{"formula": "Cd3HgZn2Te6", "sg": "Cm, monoclinic", "xc": "r2SCAN", "remark": "without LO-TO splitting", "highest zone-center phonon [cm-1]": 176}
{"formula": "TiCuIn", "sg": "P63/mmc, hexagonal", "xc": "r2SCAN", "remark": "without LO-TO splitting", "highest zone-center phonon [cm-1]": 241}
{"formula": "iron chromium sulfide", "sg": "C2/m, monoclinic", "case": "-2.4% biaxial strain in (001), no Poisson relaxation", "xc": "SevenNet-0 (machine-learned potential)", "remark": "without LO-TO splitting", "highest zone-center phonon [cm-1]": 450, "measured": "unstrained FeCr2S4 (cubic spinel, Fd-3m): highest zone-centre phonon 380 cm⁻¹ (single crystal, FIR reflectivity)"}
{"formula": "ZrTiPt", "sg": "P4/nmm, tetragonal", "xc": "EAM (force field)", "remark": "without LO-TO splitting", "highest zone-center phonon [cm-1]": 238}
{"formula": "Al2Si2O7", "sg": "C2/m, monoclinic", "xc": "SevenNet-l3i5 (machine-learned potential)", "remark": "without LO-TO splitting", "highest zone-center phonon [cm-1]": 1226}
{"formula": "MgPb2Ge2S5", "sg": "R3m, rhombohedral", "xc": "r2SCAN", "remark": "without LO-TO splitting", "highest zone-center phonon [cm-1]": 296}
{"formula": "Ga6P4AsSb", "sg": "P3m1, trigonal", "xc": "r2SCAN", "remark": "without LO-TO splitting", "highest zone-center phonon [cm-1]": 373}
{"formula": "strontium orthogermanate", "sg": "P21/m, monoclinic", "case": "external pressure of 2 GPa", "xc": "r2SCAN", "remark": "without LO-TO splitting", "highest zone-center phonon [cm-1]": 757}
{"formula": "Bi2TlO4F", "sg": "C2/m, monoclinic", "case": "fixed Bi2InO4F cell", "xc": "r2SCAN+D3(BJ)", "remark": "without LO-TO splitting", "highest zone-center phonon [cm-1]": 512}
{"formula": "ordered Hf0.5Ti0.5Zn", "sg": "P4mm, tetragonal", "xc": "PET-MAD-S 1.6 (machine-learned potential)", "remark": "without LO-TO splitting", "highest zone-center phonon [cm-1]": 221}
{"formula": "Cd3GeI8", "sg": "R-3m, rhombohedral", "xc": "vdW-DF-cx", "remark": "without LO-TO splitting", "highest zone-center phonon [cm-1]": 162}
{"formula": "Na2CaSiSe4", "sg": "I-42m, tetragonal", "xc": "PBEsol", "remark": "without LO-TO splitting", "highest zone-center phonon [cm-1]": 396}
{"formula": "lutetium", "sg": "P63/mmc, hexagonal", "xc": "SG4", "remark": "without LO-TO splitting", "highest zone-center phonon [cm-1]": 125}
{"formula": "Sc2ZrN", "sg": "Immm, orthorhombic", "xc": "r2SCAN", "remark": "without LO-TO splitting", "highest zone-center phonon [cm-1]": 498}
{"formula": "CaGa2S2Te2", "sg": "C2, monoclinic", "xc": "r2SCAN+D3(BJ)-ATM", "remark": "without LO-TO splitting", "highest zone-center phonon [cm-1]": 358}
{"formula": "InGa2BP4", "sg": "R3m", "case": "+1% biaxial strain in the (0001) plane, other dimensions held", "xc": "PBEsol", "remark": "without LO-TO splitting", "highest zone-center phonon [cm-1]": 703}